Nb3SnS8, 2D sheet by DFT (PBEsol) => DOS within ~0.4 eV of EF 0.463 states/eV per atom, mean in-plane stiffness (2D Young's modulus) 68.23 N/m
GaTe, substitutional Si impurity at the Ga site (site 2 of 3) in a sheet, 5.56% Si by DFT (PBEsol) => work function Φ 3.8 eV
jadeite (NaAlSi2O6) (space group C2/c, no. 15) by MACE-MPA-0 (machine-learned potential) => mean atomic volume 10 Å^3/atom; vs experiment: volume = 10.04 Å³/atom (213 K, diffraction)
Mg2ZnO3 (space group P-3m1, no. 164), substitutional Li impurity at the Mg site, under +1.2% of biaxial strain in the (0001) plane ({111} on the underlying cubic axes), 1 in 8 by DFT-LDA => energy of substitution 3.3 eV
MgO, neutral H interstitial, 32-atom cell by LAK => M_tot per cell 1 μ_B, maximum spin magnetic moment on a single atom 0.311 μ_B
GaAlB2N4 (space group Cm, no. 8), substitutional In impurity at the Ga site, 1 in 4 by PBE+D3(BJ) (remark: doubtful: it includes the strain energy of another functional's geometry) => energy of substitution 3.2 eV
Cd2ZnTe3 (010) surface (space group Imm2, no. 44), 20.2 Å film by HSE06@PBE => ionization energy 5.6 eV
V2MoRu (space group Fm-3m), (110) surface, 6.4 Å film by DFT (PBEsol) => surface energy 3.1 J/m²
ZrTiTe4, substitutional Nb impurity at the Zr site in a sheet, 16.7% Nb by DFT (PBEsol) => geometric thickness (center to center of the outermost atoms) 3.634 Å, mean dopant-site bond length (CN = 6) 2.795 Å, change in the in-plane area per atom -1.468 %
Ba2YRuO6 (space group Fm-3m), Ca substituting for Y, 1 in 4 by DFT (PBEsol) (remark: doubtful) => energy of substitution 2.9 eV
Ni3In2Bi2 (110) surface (space group C2/m, no. 12), 7.9 Å film by DFT (PBE) => average nearest-neighbor distance 2.597 Å, extent of the slab's atomic coordinates along the surface normal 6.734 Å, shortest interatomic contact 2.570 Å
4H-Ag (space group P63/mmc), (0001) surface, 7.2 Å film by MEAM (force field) => surface energy 0.8 J/m²; vs experiment: Ag (Fm-3m): mean surface energy = 1.13 J/m²
TiCoSb (space group R3m, no. 160), substitutional Sn impurity at the Sb site, under -2% of biaxial strain in the (111) plane (on the ordered crystal's own axes), 1 in 8 by DFT (PBEsol) => a 4.031 Å, unit-cell edge length c 10.31 Å, mean dopant-site bond length (CN = 4) 2.530 Å, relative variation of the volume per atom 0.519 %
Al2TeSe, 2D sheet by PBE+D3(BJ) (remark: doubtful) => ionization energy 5.2 eV
InGaSe2 (space group P63mc, no. 186), 2D sheet, 2 layers by PBE+D3(BJ) => energy of cleavage 0.3 J/m²
LiFeP (space group P4/nmm, no. 129) by DFT (PBE) => a 3.689 Å, unit-cell edge length c 5.868 Å, crystal density 3.899 g cm⁻³, average nearest-neighbor distance 2.347 Å, shortest interatomic contact 2.210 Å; vs experiment: a = 3.692, c = 6.031 Å (anti-PbFCl structure)
YScInN3 (space group P3m1, no. 156), neutral Sc-on-In antisite defect, 24-atom cell, from the pure elements by DFT (PBE) (remark: doubtful: it includes the strain energy of another functional's geometry) => formation energy E_f -4.6 eV
ScInAlN3 (space group P3m1), C substituting for N (next to 3 Al and 3 Sc), 1 in 12 by RPBE (remark: doubtful: it includes the strain energy of another functional's geometry) => energy of substitution 3.2 eV
Nb4AsP3 (space group Pmm2), Zr substituting for Nb (site 3 of 4), under -2% of biaxial strain in the (001) plane ({001} on the underlying tetragonal axes), 25% Zr by LDA+SOC => DOS within ~0.4 eV of EF 0.523 states/eV per atom
PtPdGeSi (space group Pmc21, no. 26) by DFT (PBEsol) => E_form -0.6 eV per atom
ZnGeCSe (space group I212121, no. 24), substitutional Li impurity at the Zn site, 25% Li by PBE0 (remark: doubtful) => M_tot per cell 0.222 μ_B, maximum spin magnetic moment on a single atom 0.066 μ_B
HfTiGeSi3 (space group C2) by SevenNet-l3i5 (machine-learned potential) => mean atomic volume 16 Å^3/atom
NbAs2 (space group C2/m, no. 12) by PET-OMAD-S+D3(BJ) (machine-learned potential) => E_form -0.6 eV per atom
HfZrO4 (space group C2/m) by DFT (PBE) (remark: doubtful: the cell's symmetry or starting geometry may have kept it from a lower structure) => average nearest-neighbor distance 2.199 Å, shortest interatomic contact 2.195 Å
Al3P2As (010) surface (space group Imm2, no. 44), 11.8 Å film by DFT (PBE) => surface energy 0.9 J/m²
CsK3S6 (space group Cm, no. 8) by DFT (PBEsol) => mean nearest-neighbour (NN) separation for sulfur 2.095 Å
GeSiO4 (space group P-421m, no. 113), substitutional Sb impurity at the Si site, 1 in 4 by DFT (PBEsol) (remark: doubtful: it includes the strain energy of another functional's geometry) => energy of substitution 6.6 eV
chalcopyrite MgSiP2 (110) surface, 16.2 Å film by DFT (PBEsol) => ionization energy 5.5 eV
BeTiCTe (11-20) surface (space group R3m, no. 160), 10.0 Å film by DFT (PBE) (remark: doubtful: the cells may differ in a second way, such as a distortion that only some of them made, so their differences needn't come from the stated change) => conduction band minimum below the vacuum level 4.4 eV
Mn2CoNiP2 (010) surface (space group P21/m, no. 11), 6.8 Å film by revPBE => net magnetic moment μ 1.0 μ_B/atom
GeIn2Te4 (space group R-3m, no. 166), 2D sheet, 2 layers by DFT-LDA => computed E_gap 0.0 eV
SrHfCu10 (space group P6/mmm, no. 191), neutral missing Cu atom (site 1 of 3), 36-atom cell, from the pure elements by PET-OMat-S+D3(BJ) (machine-learned potential) => formation energy E_f 1.4 eV